{"compound": "rhombohedral MgCdS2 (magnesium cadmium sulfide)", "space_group": "R3m, No. 160", "system": "at 1.5 GPa", "method": "MS2", "calculated bandgap energy [eV]": 2.37}
{"compound": "Cs5CuO2Te", "space_group": "P4/mmm", "system": "at 1 GPa", "method": "LDA+U", "calculated bandgap energy [eV]": 0.95}
{"compound": "rhombohedral InCuSe2 (indium copper selenide)", "space_group": "R-3m, No. 166", "method": "hybrid DFT (HSE06)", "remark": "without LO-TO splitting", "highest phonon wavenumber at q = 0 (without LO–TO splitting) [cm⁻¹]": 305, "measured": "InCuSe2 (I-42d): highest zone-centre phonon = 212 cm⁻¹ (unpolarised far-infrared reflectivity)"}
{"compound": "Mg2Y2Au2AgZn", "space_group": "P-4m2", "method": "PET-MAD-S 1.6 (machine-learned potential)", "remark": "without LO-TO splitting", "highest phonon wavenumber at q = 0 (without LO–TO splitting) [cm⁻¹]": 206}
{"compound": "monoclinic Sc2SnS4 (scandium tin sulfide)", "space_group": "C2/m, No. 12", "method": "SOGGA", "atomic volume [Å^3/atom]": 22.5}
{"compound": "tetragonal Li2O (dilithium oxide)", "space_group": "P4_2/mnm, No. 136", "system": "-3.6% biaxial strain in the (110) plane", "method": "rigid-ion Morse (force field)", "strain energy Es [meV/atom]": 25.19, "average in-plane normal stress (+ tensile, − compressive) [GPa]": -12.47}
{"compound": "triclinic intermetallic ZrTi4Mn", "space_group": "P-1, No. 2", "method": "DFT (r2SCAN)", "near-Fermi-level density of states (DOS, window half-width ≈ 0.4 eV) [states/eV per atom]": 0.881}
{"compound": "ReFeB2", "space_group": "Amm2", "system": "on the lattice of MnFeB2", "method": "SevenNet-l3i5 (machine-learned potential)", "remark": "without LO-TO splitting", "highest phonon wavenumber at q = 0 (without LO–TO splitting) [cm⁻¹]": 800}
{"compound": "rhombohedral Mg4S5O3", "space_group": "R3, No. 146", "method": "r²SCAN+D3(BJ)-ATM", "formation energy [eV per atom]": -1.45}
{"compound": "rhombohedral MgIn2HfO6 (magnesium indium hafnium oxide)", "space_group": "R3, No. 146", "system": "-3% uniaxial strain along [11-20]", "method": "HSEsol", "calculated direct gap Eg,dir [eV]": 4.152}
{"compound": "BeO", "space_group": "I4/m", "system": "+4.5% biaxial strain in the (001) plane, other dimensions held", "method": "GLLB-SC", "calculated direct gap Eg,dir [eV]": 9.611, "measured": "unstrained BeO (P63mc): band gap = 10.5 eV"}
{"compound": "monoclinic BiSb3O8", "space_group": "C2, No. 5", "system": "+2% biaxial strain in the (001) plane", "method": "DFT (r2SCAN)", "lattice parameter a [Å]": 12.31, "lattice parameter b [Å]": 4.985, "lattice parameter c [Å]": 5.384, "mass density [g/cm^3]": 7.315, "average nearest-neighbor distance [Å]": 2.012, "minimum first-shell coordination distance d_min of O [Å]": 1.977}
{"compound": "orthorhombic Ca2Cl3F", "space_group": "Pmn2_1, No. 31", "method": "DFT (r2SCAN)", "ε(0)": 9.3}
{"compound": "NaCl-type stannous selenide", "method": "DFT-PBEsol", "lattice parameter a [Å]": 5.945, "mass density [g/cm^3]": 6.248, "average nearest-neighbor distance [Å]": 2.973, "minimum first-shell coordination distance d_min of Se [Å]": 2.973, "longest Se bond length in the first coordination shell [Å]": 2.973, "measured": "a = 6.02 Å (halite, 298 K); SnSe (Pnma): density = 6.13 g/cm³"}
{"compound": "orthorhombic intermetallic AgPt3", "space_group": "Pmmm, No. 47", "method": "vdW-DF-C09", "formation energy [eV per atom]": 0.04}
{"compound": "rhombohedral NaInSe2 (sodium indium selenide)", "space_group": "R-3m, No. 166", "method": "r²SCAN+D3(BJ)", "remark": "doubtful: it includes the strain energy of another functional's geometry", "formation energy [eV per atom]": -1.03}